Computed values

1. Sr2As2O7 (strontium pyroarsenate) (space group C2/m, No. 12): r²SCAN cell volume per atom 16.2 Å³/atom
2. La2IrSn2 (space group C2/m): r²SCAN cell volume per atom 28.4 Å³/atom
3. Mg2Fe3P (space group R-3m): r²SCAN cell volume per atom 13.6 Å³/atom
4. AuPt4Sr2Ge3 (space group P-4m2, No. 115): r²SCAN cell volume per atom 20.2 Å³/atom
5. AlZnRh4Sc2 (space group P4/mmm, No. 123): r²SCAN cell volume per atom 14.8 Å³/atom
6. SrHBr3 (space group Pna2_1, No. 33): r²SCAN+rVV10 cell volume per atom 27.6 Å³/atom
7. AuRb3Si4 (space group Pmmn, No. 59): r²SCAN cell volume per atom 32.0 Å³/atom
8. ZnCuCa4 (space group P4/mmm, No. 123): r²SCAN cell volume per atom 29.4 Å³/atom
9. NiCoFe (space group I4mm, No. 107): r²SCAN cell volume per atom 11.1 Å³/atom
10. Ni3PtO8B2 (space group C2/m, No. 12): r²SCAN+U cell volume per atom 9.6 Å³/atom
11. ordered K1.5Li0.5PbSn (space group Cmcm, No. 63): r²SCAN cell volume per atom 35.8 Å³/atom
12. CdCuCs2Br6 (space group I4/mmm, No. 139): r²SCAN+U+rVV10 cell volume per atom 31.5 Å³/atom
13. Sc2Ni3Ga5 (space group Cmc21): r²SCAN cell volume per atom 14.9 Å³/atom
14. Be(OH)2 (beryllium hydroxide) (space group P4_12_12, No. 92): r²SCAN cell volume per atom 6.7 Å³/atom [observed: Be(OH)2 (P212121): volume = 7.38 Å³/atom (diffraction)]
15. Rh9Hf3Y3Si2 (space group P-62m, No. 189): r²SCAN cell volume per atom 17.1 Å³/atom
16. Ag4Sc3Ge2Si2 (space group Immm, No. 71): r²SCAN cell volume per atom 18.0 Å³/atom
17. Y3Si5 (space group Fdd2, No. 43): r²SCAN cell volume per atom 20.2 Å³/atom
18. CeK2RbBr6 (space group P2_1/c, No. 14): r²SCAN+U cell volume per atom 39.1 Å³/atom
19. NbSrCsS4 (space group P2_1/m, No. 11): r²SCAN+rVV10 cell volume per atom 30.9 Å³/atom
20. ThY2Cs3S6 (space group C2/m, No. 12): r²SCAN+rVV10 cell volume per atom 29.1 Å³/atom
21. IrCa2K3O6 (space group C2/m, No. 12): r²SCAN cell volume per atom 14.7 Å³/atom
22. AgRuTi4 (space group P4/mmm, No. 123): r²SCAN cell volume per atom 16.2 Å³/atom
23. La2IrSi2 (space group C2/m): r²SCAN cell volume per atom 23.4 Å³/atom
24. Sr5Mg4Ga (space group P4/mmm): r²SCAN cell volume per atom 35.1 Å³/atom